{"compound": "Y2Si2O7", "space_group": "P21/m", "system": "H substituting for O (site 5 of 5), 1 in 28", "method": "HSE06", "calculated largest gap near E_F [eV]": 4.061, "calculated energy gap between occupied and unoccupied states [eV]": 2.079, "total spin magnetic moment of the cell [Bohr magnetons]": 1, "maximum local spin moment [Bohr magnetons]": 0.093}
{"compound": "Mo2VSe5Te", "system": "atomically thin sheet", "method": "HSE06", "calculated largest gap near E_F [eV]": 0.678, "calculated energy gap between occupied and unoccupied states [eV]": 0.678, "maximum local spin moment [Bohr magnetons]": 1.286}
{"compound": "tetragonal ordered Zr0.75Ti0.25O2", "space_group": "I-42m", "system": "neutral O vacancy (3-fold site), periodic cell with 24 atoms", "method": "HLE16", "calculated largest gap near E_F [eV]": 2.463, "calculated energy gap between occupied and unoccupied states [eV]": 0.252}
{"compound": "tetragonal Al2Se2Te", "space_group": "I4_1md", "method": "B3LYP", "calculated largest gap near E_F [eV]": 3.735, "calculated energy gap between occupied and unoccupied states [eV]": 3.735}
{"compound": "monoclinic In3AlAsSb3", "space_group": "C2", "system": "neutral Al on the As site, periodic cell with 48 atoms", "method": "HSE06", "calculated largest gap near E_F [eV]": 0.341}
{"compound": "Bi2S3O12", "space_group": "C2/c", "system": "As substituting for Bi, 1 in 4", "method": "DD-r²SCANH", "calculated largest gap near E_F [eV]": 7.612, "calculated energy gap between occupied and unoccupied states [eV]": 7.612}
{"compound": "orthorhombic AgRhF4", "space_group": "Cmmm", "system": "substitutional Pd on the Rh site, doped with 25% palladium", "method": "DD-r²SCANH", "remark": "doubtful", "calculated largest gap near E_F [eV]": 1.103}
{"compound": "Ag2HgI4", "space_group": "P-42m", "system": "Cd substituting for Hg, 25% Cd", "experimental value": "Ag2HgI4 (I-4): band gap = 2.45 eV (nanostructure, diffuse reflectance)", "method": "PBEsol", "calculated largest gap near E_F [eV]": 1.112, "calculated energy gap between occupied and unoccupied states [eV]": 1.112}